Calculated properties

Within DFT-HSE06, Sn2CuTe2F2 (#115) is found to have an atomic volume of 21.8 Å³/atom. C6H18Cr2N12 (#148) was studied in rVV10 (remark: doubtful), where its average electron effective mass equals 5.02 m₀. Within DFT-PBEsol, Mg3Se2Te (#156) is found to have an average electron effective mass of 0.18 m₀. KH2OCl (Pmma) was studied in MACE-MPA-0+D3(BJ) (machine-learned potential), where its K0 equals 17 GPa. Within GFN1-xTB (tight binding), InAl4As4Sb (#160) is found to have an atomic volume of 23.2 Å³/atom. LaTi2B2 (#139) was studied in DFT-PBEsol, where its calculated band gap equals 0.00 eV. LaIrPd (#74) (+4.5% biaxial (001) strain at constant perpendicular cell length) was studied in DFT-HSE06, where its density of states N(E) averaged over approximately EF ± 0.2 eV equals 0.514 states/eV per atom, its strain-induced change in total energy equals 67.04 meV atom⁻¹ and its ⟨σ∥⟩ (tension positive) equals 11.02 GPa. PaRu2In (#225) was studied in DFT-r2SCAN, where its formation energy per atom equals -0.43 eV/atom. Within rev-vdW-DF2, NbAs (niobium arsenide) (#109) is found to have an atomic volume of 17.9 Å³/atom. As measured, it has a volume of 17.39 Å³/atom (diffraction). Within DFT-r2SCAN, MgY2Ag (#225) is found to have an atomic volume of 25.6 Å³/atom. Within DFT-HSE06, CaCoIn (Pnma) (at 1 GPa) is found to have an atomic volume of 20.3 Å³/atom. Within r²SCAN+rVV10, CuAg3Mo2Te8 (#22) (biaxially strained by -1% in the (010) plane) is found to have a unit cell dimension a of 11.73 angstrom, a unit cell dimension b of 12.09 angstrom, a c-axis lattice parameter of 12.03 angstrom, a calculated density of 6.224 g cm⁻³, a mean NN distance of 2.602 angstrom and a min. Ag–1NN distance of 2.718 angstrom. Within HSE06+D3, alpha-nitrogen (#205) (under 1.5 GPa pressure) (remark: doubtful: the pseudopotential, basis or grid may have caused an error) is found to have a calculated band gap of 9.20 eV. As measured, N2 (Pa-3) has an optical gap of 8.5 eV (film, 6 K, VUV absorption). B2PAs (#122) (+0.8% axial strain in the [001] direction) was studied in DFT-HSE06, where its unit cell dimension a equals 4.637 angstrom, its c-axis lattice parameter equals 9.348 angstrom, its calculated density equals 4.214 g cm⁻³, its mean NN distance equals 1.990 angstrom, its min. P–1NN distance equals 1.965 angstrom and its maximum first-shell bond length around phosphorus equals 1.965 angstrom. Within DFT-PBEsol, Pb3O4 (lead(II,IV) oxide) (#55) (biaxially strained by -1% in the (001) plane) is found to have an average electron effective mass of 0.58 m₀. Within PET-OMat-S (machine-learned potential), Pt2Ni3AgAl6 (Amm2) is found to have a K0 of 151 GPa. Within r²SCAN+rVV10, NbMoGa6 (P4/mmm) is found to have a formation energy per atom of -0.24 eV/atom. Within vdW-DF-cx, PbHgZn2Se4 (#156) (remark: doubtful) is found to have an average electron effective mass of 0.62 m₀. Mo4Rh8Co3Ir (Cm) was studied in DFT-r2SCAN, where its net magnetization equals 0.29 μB per atom. Within DFT-PBEsol, RhAl7 (#187) (under 10 GPa pressure) is found to have a density of states N(E) averaged over approximately EF ± 0.2 eV of 0.338 states/eV per atom. VAl2Fe (#67) was studied in PBEsol+DMFT, where its calculated band gap equals 0.00 eV. PdNi5 (C2/m) was studied in PBEsol+DMFT, where its maximum long-time d-shell magnetic moment in the paramagnetic phase equals 0.409 μB, its max. instantaneous d moment equals 1.045 μB and its m*/m_band equals 2.450. Within DFT-PBEsol, TaPt3 (#59) is found to have an atomic volume of 15.4 Å³/atom. In experiments on it, the volume is 15.39 Å³/atom (diffraction). GeSSe (#46) (in the SiSSe lattice) was studied in r²SCAN+D3(BJ), where its mean NN distance equals 2.261 angstrom and its average Ge-site bond length (4 nearest neighbors) equals 2.282 angstrom.